Computed values

compound	symmetry	case	method	remark	computed E_g [eV]	experiment
Hf2ZrS2Se4	Cm	-	PBE0@PBE	-	2.0	-
PbZrBa2O6	No. 123	-	DFT (PBEsol)	-	0.6	-
Mo2Nb2Se3Te5	-	sheet	DFT (PBEsol)	-	0.0	-
InGaCdO4	R3m	-	DFT (LDA)	-	0.4	-
InP	-	-	GW (G₀W₀@PBE)	-	1.3	band gap = 1.42 eV
cubic TiCaO3	No. 221	-	DFT (LDA)	-	1.8	TiCaO3 (orthorhombic, Pnma): band gap = 3.6 eV
beta-Tl	-	-	DFT (LDA)	-	0.0	Tl (hexagonal): band gap = 0 eV (metallic, no gap)
Ti	No. 166	-	DFT (PBEsol)	-	0.0	Ti (P63/mmc): band gap = 0 eV (a metal, no gap)
Hf2BiKO6	No. 25	uniaxial strain ∥ [100]: +3%, transverse dimensions constant	DFT (PBE)	-	3.1	-
AlGa2N3	No. 186	-	DFT (LDA)	-	2.7	AlGa2N3 (alloy, P63mc): band gap = 4.09 eV (film, photoluminescence peak)
ordered GaP0.5As0.5	No. 8	using the In2PAs cell parameters	HSEsol	doubtful: the step to a band edge, which was taken from another method's bands, may not hold here	0.0	unstrained GaP0.5As0.5 (alloy, F-43m): band gap = 2.0 eV (300 K)
Ti2N2O	No. 36	-	DFT (PBE)	-	2.1	-
ordered Sn0.25Ge0.125Si0.625	No. 35	-	hybrid DFT (HSE06)	-	0.7	-
wurtzite AlP	P63mc	-	GW (G₀W₀@LDA)	-	2.8	AlP (phase not stated): band gap = 2.5 eV (indirect, at low temperature)
ordered Hf0.2Zr0.8O2	No. 87	under biaxial strain of +1.5% in the (100) plane	hybrid DFT (HSE06)	-	4.8	-
ZnSnMg6Se8	No. 12	-	HSE06@PBE	-	0.8	-